[DFT (PBE)] LaTaO4 (P-4m2), at 4 GPa: average volume per atom = 12.5 A^3/atom; vs lab value: LaTaO4 (Cmc21) at ambient pressure: volume 13.70 Å³/atom (diffraction)
[DFT (PBE)] AgIn2Bi (P4/mmm, No. 123): average volume per atom = 26.4 A^3/atom